GeSb2Te4, sheet, uniaxial strain of +4% parallel to the shortest primitive vector, no Poisson relaxation; HSE06 (remark: doubtful: the step to a band edge, which was taken from another method's bands, may not hold here); calculated direct band gap: 0.519 eV
SnCSi6 [R3m]; PET-MAD-S 1.6 (machine-learned potential); volume per atom: 18.7 Å³ per atom
TaW3Si8 [C2/m]; GGA-PBEsol; volume per atom: 13.6 Å³ per atom
In2AlN2Sb [P3m1]; revPBE+D3(BJ); formation energy: -0.28 eV per atom
α-cristobalite SiO2 [P41212], -1.5% biaxial strain in the (001) plane; non-SCC DFTB (tight binding); volume per atom: 13.0 Å³ per atom [expt.: unstrained SiO2 (P41212): volume 14.11 Å³/atom (10 K, diffraction)]
InGa2AlO6 [R3]; r²SCAN; calculated electronic band gap: 3.39 eV
Ag2Ni3P [R-3m], on the lattice of Mg2Ni3P; GGA-PBE; mean distance to the closest neighbouring atom: 2.438 Å; average Ag-site bond length (16 nearest neighbors): 2.850 Å
ordered Cd0.25Mg0.75O, sheet; HSE06@PBE (remark: doubtful); CBM depth below vacuum: 2.87 eV
ZrN [P6_3/mmc], +1% strain applied along the [0001] axis; SevenNet-l3i5 (machine-learned potential); volume per atom: 12.4 Å³ per atom [expt.: unstrained ZrN (Fm-3m): volume 11.99 Å³/atom (diffraction)]
ZrWMo2S8 [Pmm2], +1% strain applied along the [100] axis; optB88-vdW; E_strain: 1.072 meV/atom; uniaxial normal stress (compression negative): 1.659 GPa
ordered GaSe0.5S0.5, sheet; PBEsol+SOC; calculated electronic band gap: 2.19 eV
SiC [I2_12_12_1]; PET-OMat-S (machine-learned potential); bulk modulus K: 179 GPa [expt.: SiC (phase not stated): bulk modulus 214 GPa (ceramic, armour-grade tile, density 3.155 g/cm3, ultrasonic)]
ordered FeS0.5Se0.5, sheet, uniaxial strain ε_xx = +3%, x ∥ shortest lattice vector; GGA-PBEsol; calculated electronic band gap: 0.00 eV
Zn2InFeO5 [P63/mmc]; PBE+U; highest spin magnetic moment among all atomic sites: 4.320 μ_B
Ni4As3Bi [Pmm2], -1.5% uniaxial strain along [100]; GGA-PBE; volume per atom: 15.9 Å³ per atom
SrTl2 [P63/mmc], on the lattice of BaTl2; GGA-PBE; calculated electronic band gap: 0.00 eV
CaF2 [Pmc2_1]; SCAN (remark: doubtful: it includes the strain energy of another functional's geometry); total energy with respect to the Pnma structure: 174.4 meV/atom
Hg3CdS2Te2 [P4/mmm], at a pressure of 3 GPa; LDA; density of electronic states g(E) within roughly 0.2 eV on either side of the Fermi level: 0.402 states/eV per atom
Ni4Cd3Si3 [Pm]; GGA-PBEsol; volume per atom: 14.5 Å³ per atom
ordered Hf0.25Ti0.75O2 [C222]; GW (G₀W₀@PBEsol); calculated electronic band gap: 3.88 eV
La2ScAlO6 [R-3], -1.6% biaxial strain parallel to (0001); BLYP; calculated direct band gap: 4.516 eV
Sc3CuS3Te2 [P-62m]; LDA; volume per atom: 31.0 Å³ per atom
TaAl2 [Cmmm]; GGA-PBE; density of electronic states g(E) within roughly 0.2 eV on either side of the Fermi level: 0.462 states/eV per atom
PbTe [Fm-3m], at a pressure of 4 GPa; PET-OMat-S (machine-learned potential); bulk modulus K: 51 GPa [expt.: PbTe (Fm-3m) at ambient pressure: bulk modulus 39.8 GPa]
Ga3PSb2 [P3m1], +2% strain applied along the [11-20] axis; GGA-PBEsol; density of electronic states g(E) within roughly 0.2 eV on either side of the Fermi level: 0.047 states/eV per atom; E_strain: 2.499 meV/atom; uniaxial normal stress (compression negative): 1.642 GPa
BIBO (BiB3O6); GW (G₀W₀@PBE); calculated direct band gap: 6.314 eV
Ge2BiSbTe5 [Cm]; GGA-PBE (remark: doubtful: the gap is so narrow that the bands may be crossed or inverted); calculated direct band gap: 0.245 eV
SrAl2HfO6 [R32], in the unit cell of BaAl2HfO6; r2SCAN+rVV10; calculated electronic band gap: 4.14 eV
Fe5ZnO8 [F-43m], -1.2% strain applied along the [110] axis; GGA-PBE; volume per atom: 10.8 Å³ per atom
CeO2 [I4_1/amd]; LDA; static relative permittivity: 19.7 [expt.: CeO2 (Fm-3m): static permittivity 23 (microwave dielectric resonator)]
AlB3As4 [Imm2]; LAK; density of electronic states g(E) within roughly 0.4 eV on either side of the Fermi level: 0.130 states/eV per atom
Pt3LiPd [Cm]; GGA-PBE (remark: doubtful: it includes the strain energy of another functional's geometry); E − E(P2/m ordering): 90.06 meV/atom